Simulation summary

Calculations on the (100) face of orthorhombic CuIrB (Fdd2) (8.6 Å film) with MS-PBEl yield a DOS within ~0.2 eV of EF of 0.349 states/eV per atom.
With HSE06 hybrid DFT, we obtain for the (10-10) face of hexagonal GaHf6Sb2 (P-62m) (13.0 Å film) a computed band-gap energy of 0.00 eV.
With rev-vdW-DF2, we obtain for Nb2Pt2S7Br (Cm) (close pair) (remark: doubtful: the average over energy may be far from the value at the Fermi level itself, and can even change the other way) a DOS within ~0.4 eV of EF of 0.389 states/eV per atom.
With r2SCAN+D3(BJ), we obtain for a neutral vacant tellurium site (VTe) in monoclinic La4SbAs2Te (P2/m) (32-atom cell, from the pure elements) a defect formation energy of 4.77 eV.
With PET-OMat-S (machine-learned potential), we obtain for CrFe2Rh (I4/mmm) a formation energy per atom of -0.01 eV per atom.
Calculations on the (001) surface of Y4Ga2N (I4/mmm) (14.8 Å film) with HSE06 hybrid DFT (remark: doubtful: it includes the strain energy of another functional's geometry) yield a surface energy of 0.73 J/m^2.
With r2SCAN+D3(BJ), we obtain for rhombohedral CaS2O6 (R3) a volume per atom of 16.8 Å³ per atom.
With DFT-LDA, we obtain for the neutral hydrogen interstitial (H_i) in cubic Nb4Ba3O12 (Im-3m) (38-atom cell, from the pure elements) (remark: doubtful: it includes the strain energy of another functional's geometry) a defect formation energy of 0.34 eV.
With r2SCAN meta-GGA, we obtain for monoclinic SnPtSc2 (P2_1/m) a DOS within ~0.2 eV of EF of 0.209 states/eV per atom.
With DFT-LDA, we obtain for a tin atom occupying a phosphorus lattice site (SnP) (site 3 of 3) in rhombohedral ordered GaP0.875As0.125 (R3) (1 in 14) a computed HOMO-LUMO gap of 0.000 eV.
With MEAM (force field), we obtain for tetragonal PtCo (P4/nmm) a c44 of 92.25 GPa, a Poisson's ratio (Voigt–Reuss–Hill average) of 0.350, a polycrystalline longitudinal sound velocity of 4.597 km s⁻¹, a vt (polycrystal) of 2.207 km s⁻¹ and a Debye temperature derived from elastic moduli of 311.6 K.
Calculations on titania-II with TM yield a computed max. energy gap near EF of 2.789 eV and a computed HOMO-LUMO gap of 2.789 eV. Measurements on TiO2 (Pbcn) find a band gap of 3.18 eV (powder, nanostructure, valence-loss EELS and UV-VIS diffuse reflectance).
Calculations on orthorhombic terbium cobaltite (Pnma) with r2SCAN meta-GGA yield a DOS within ~0.4 eV of EF of 0.400 states/eV per atom, a spin polarization near EF of -41.93 % and a maximum local spin moment of 5.953 Bohr magnetons.
Calculations on a freestanding sheet of monoclinic BiSb5Se6Te3 (Cm) (1 layer) with rVV10 yield a formation energy per atom of -0.12 eV per atom.
With r2SCAN+SOC, we obtain for a neutral native tungsten interstitial (W_i) in tetragonal WCs2ClBr5 (I4mm) (36-atom cell, from the pure elements) (remark: doubtful: it includes the strain energy of another functional's geometry) a defect formation energy of 2.90 eV.
Calculations on a neutral silicon antisite on the zinc site (SiZn) (4-fold site) in tetragonal Al4Zn3Sr2Si (P-4m2) (30-atom cell, from the pure elements) with HSE06 hybrid DFT (remark: doubtful: it includes the strain energy of another functional's geometry) yield a defect formation energy of 0.12 eV.
Calculations on a neutral vacant selenium site (VSe) in trigonal FeHf6Se2 (P31m) (27-atom cell, from the pure elements) with HSE06 hybrid DFT (remark: doubtful: it includes the strain energy of another functional's geometry) yield a defect formation energy of 4.43 eV.
Calculations on the (110) face of cubic Pd2ScY (Fm-3m) (4.8 Å film) with DFT (PBEsol) yield a surface energy of 1.09 J/m^2.
With r2SCAN+rVV10, we obtain for tetragonal bismuth niobate (I4_1/a) a formation energy per atom of -2.34 eV per atom.
With rev-vdW-DF2, we obtain for hexagonal Mo3TaSe8 (P-6m2) a DOS within ~0.4 eV of EF of 0.229 states/eV per atom.
Calculations on a silicon atom occupying a phosphorus lattice site (SiP) in orthorhombic zirconium diphosphate (Pnnm) (1 in 8) with DD-r2SCANH yield a computed max. energy gap near EF of 4.664 eV, a computed HOMO-LUMO gap of 3.872 eV, a total spin magnetic moment of the cell of 1 Bohr magnetons and a maximum local spin moment of 0.435 Bohr magnetons.
With DFT-LDA, we obtain for the (311) surface of γ′-Ni3Al (Pm-3m) (6.4 Å film) a computed band-gap energy of 0.00 eV. In the lab, bulk Ni3Al (Cu3Au type, Pm-3m) shows a band gap of 0 eV (a metal, no gap).
With HSE06+D3(BJ), we obtain for orthorhombic HHgOF (P2_12_12_1) a computed max. energy gap near EF of 2.772 eV and a computed HOMO-LUMO gap of 2.772 eV.
Calculations on the (100) face of monoclinic PbMgSe2 (C2/m) (10.1 Å film) with HSE12 yield a computed band-gap energy of 0.80 eV.